Computed values

[DFT-r2SCAN] (010)-oriented orthorhombic FeMn3Ge2 surface (#72): hydrogen adsorption energy calculated with the r²SCAN functional = 0.235 eV, adsorption energy of CO calculated with the r²SCAN functional = -0.90 eV, r2SCAN adsorption energy of H relative to that of CO = 1.13 eV
[the study of adsorption in HSE06+D4 (starting from r2SCAN's structures)] Ag2InGaTe4 (I-4), (110) surface: adsorption energy of hydrogen from HSE06 with the D4 dispersion correction = 0.01 eV
[r2SCAN with the RPA's correction] NiAs-type BiPt: mean formation energy of a set of vacancies (RPA-corrected) = 1.36 eV
[DFT-r2SCAN] monoclinic VXe15N16H16O48F32 (#8): formation enthalpy = -0.6 eV/atom
[DFT-r2SCAN] Ti3Ni4Ga2 (R-3m), (0001) surface, no spin: work function Φ = 2.9 eV
[G0W0 with spin-orbit coupling] monoclinic LaSbO4 (#14): theoretical band gap = 5.6 eV
[r2SCAN+rVV10, against HSE06's band edges] cubic Cd3MgS4 (#215), As-on-S substitution: donor CTL below the CB minimum = 2.07 eV, acceptor energy level EA measured from the top of the valence band = 1.29 eV, depth of the defect's deepest level from the nearer band edge = 1.29 eV, defect emission peak energy = 1.00 eV, classical capture barrier = 0.60 eV
[DFT-r2SCAN] rhombohedral TaScMg2O6 (#146): K0 = 173 GPa
[r2SCAN+rVV10] (111)-oriented tetragonal PbSi3 surface (#115): surface energy per unit area = 0.9 J/m2
[DFT-r2SCAN] orthorhombic AlCuPd3 (#65): magnetic moment = 0.0 Bohr magnetons per atom
[DFT-r2SCAN] orthorhombic Cu4Tm3Si4 (#71): formation enthalpy = -0.7 eV/atom
[DFT-r2SCAN] tetragonal ReTa63N64 (#139) (remark: the magnetic order is undecided): site magnetic moment (max.) = 0.93 μ_B, μ0M = 0.02 T, magnitude of the spin polarisation of the Fermi-level density of states = 11 %
[DFT-PBEsol] orthorhombic Ru8La3B6 (#69): theoretical band gap = 0.0 eV [measured: band gap = 0 eV (a metal, no gap)]
[the study of doping limits (r2SCAN+rVV10, against HSE06's band edges)] rhombohedral Bi2GeTe4 (#166): n-type doping limit below the conduction band minimum = 0.59 eV, EF − EV at the p-type doping limit = 0.39 eV
[DFT-r2SCAN] tetragonal GaZn7La2 (#115): average volume per atom = 19 Å3/atom
[DFT-r2SCAN] tetragonal NbZrSrBaO6 (#99): volumetric mass density = 5.98 g/cm^3, decomposition energy (negative if stable) = 36 meV/atom, E_coh = 6.62 eV/atom, density of states at the Fermi level = 0.14 per eV per atom
[DFT-r2SCAN] (0001)-oriented hexagonal CdPtMg surface (#194): surface energy per unit area = 1.0 J/m2
[DFT-HSE06] orthorhombic InYBa2Se5 (#36): theoretical band gap = 2.0 eV [measured: band gap = 2.31 eV (powder, diffuse reflectance)]
[r2SCANh] cubic Zn26CdS27 (#216): theoretical band gap = 3.3 eV
[the study of adsorption in HSE06+D4 (starting from r2SCAN+rVV10's structures)] (11-20)-oriented CuPt-ordered AlGaAs2 surface: adsorption energy of hydrogen from HSE06 with the D4 dispersion correction = 0.69 eV
[DFT-PBEsol] trigonal Ir3Si2 (#164): formation enthalpy = -0.7 eV/atom
[the Wannier-Mott model (on r2SCAN's masses and permittivity)] delafossite InAgO2 (#166) (remark: by the Wannier-Mott model): theoretical exciton binding energy included in the optical gap = 0.14 eV
[r2SCAN+rVV10] thiospinel Ti2CuS4: magnetic moment = 0.1 Bohr magnetons per atom
[DFT-r2SCAN] SmFe2SiC (Cmcm): shear modulus μ = 79 GPa, tensile modulus = 199 GPa